DFT results

Q: What does MS0 give for InGaAl2Sb4 (P-42m)?
A: The mean atomic volume is 30.7 A^3/atom.

Task: estimate the r²SCAN result for Na2Te (P4/nmm).
Answer: mean atomic volume 29.7 A^3/atom
Experiment gives Na2Te (Fm-3m) a volume of 32.42 Å³/atom (diffraction).

Task: estimate the rev-vdW-DF2 result for HgRh2NiC (P4/mmm).
Answer: mean atomic volume 13.1 A^3/atom

Q: What does r²SCAN give for Zr2Si (P63/mmc)?
A: The mean atomic volume is 18.9 A^3/atom.
Measurements on Zr2Si (I4/mcm) find a volume of 19.39 Å³/atom (diffraction).

Task: estimate the GGA-PBEsol result for CuTlTe2 (I-42d) (-1% biaxial strain in the (001) plane).
Answer: mean atomic volume 30.4 A^3/atom

Q: What does GGA-PBEsol give for Pb3CdSSe3 (Cm)?
A: The mean atomic volume is 26.1 A^3/atom.

Task: estimate the MACE-MPA-0 (machine-learned potential) result for Sr2Fe2OS2Cl2 (I4/mmm) (-1% axial strain in the [001] direction).
Answer: mean atomic volume 20.7 A^3/atom

Q: What does optB88-vdW give for Ru2Pt (R32)?
A: The mean atomic volume is 14.4 A^3/atom.

Q: What does r²SCAN give for Ga2NSb (Pmc21) (+2.4% axial strain in the [100] direction)?
A: The mean atomic volume is 18.9 A^3/atom.

Q: What does r²SCAN+rVV10 give for Ni2In3Sn (Fmm2)?
A: The mean atomic volume is 18.2 A^3/atom.

Task: estimate the r²SCAN result for Zr2InN (R-3m).
Answer: mean atomic volume 17.5 A^3/atom

Task: estimate the HSE06 result for Ir2RhAl3 (Cmmm) ((001) plane strained biaxially by -2%).
Answer: mean atomic volume 12.9 A^3/atom

Q: What does r²SCAN+D4 give for Ca2As (I4/mmm)?
A: The mean atomic volume is 27.0 A^3/atom.

Q: What does PBEsol+D3 give for LiLa2CuO2S2 (P-4m2) ((100) plane strained biaxially by +1.6%)?
A: The mean atomic volume is 16.5 A^3/atom.

Q: What does HISS give for CsCl-type PdCu ((111) plane strained biaxially by -1.5%)?
A: The mean atomic volume is 13.2 A^3/atom.
In the lab, unstrained PdCu (Pm-3m) shows a volume of 13.34 Å³/atom (diffraction).

Q: What does HSEsol give for LaIrZn (P-6m2) (+0.8% axial strain in the [1-100] direction)?
A: The mean atomic volume is 21.3 A^3/atom.

Task: estimate the r²SCAN result for Mg4LaGa3 (P4/mmm).
Answer: mean atomic volume 22.5 A^3/atom

Task: estimate the GGA-PBEsol result for InBN2 (P-4m2) (at 3 GPa).
Answer: mean atomic volume 9.7 A^3/atom

Q: What does PET-MAD-S 1.6+D3(BJ) (machine-learned potential) give for K2ThSnSe2S2 (P2/m)?
A: The mean atomic volume is 29.2 A^3/atom.

Task: estimate the PET-MAD-S 1.6 (machine-learned potential) result for HfNbCSn (P-6m2).
Answer: mean atomic volume 16.6 A^3/atom

Q: What does HSE06 give for orthorhombic tridymite (SiO2) (C2221)?
A: The mean atomic volume is 15.5 A^3/atom.
As measured, SiO2 (C2221) has a volume of 15.08 Å³/atom (diffraction).

Q: What does PET-OMAD-S (machine-learned potential) give for Ca3STe2 (P-3m1)?
A: The mean atomic volume is 27.9 A^3/atom.

Task: estimate the HISS result for inverse Heusler Mn2CoSi (remark: doubtful).
Answer: mean atomic volume 12.8 A^3/atom

Q: What does r²SCAN give for Mg2La2Au2Si3Ge (C2)?
A: The mean atomic volume is 20.3 A^3/atom.